Simulation summary

PBEsol predicts that hexagonal tungsten mononitride (P-6m2) has an average volume per atom of 10.1 Å3/atom. As measured, WN (P-6m2) has a volume of 10.23 Å³/atom (diffraction).

PBEsol gives monoclinic NiIn2Co5 (Cm) an average volume per atom of 13.1 Å3/atom.

HISS predicts that FrAgSnCl5F (P1) has an average volume per atom of 32.3 Å3/atom.

PET-OMAD-S (machine-learned potential) predicts that Sc3AgAu2Al3 (P31c) has an average volume per atom of 18.1 Å3/atom.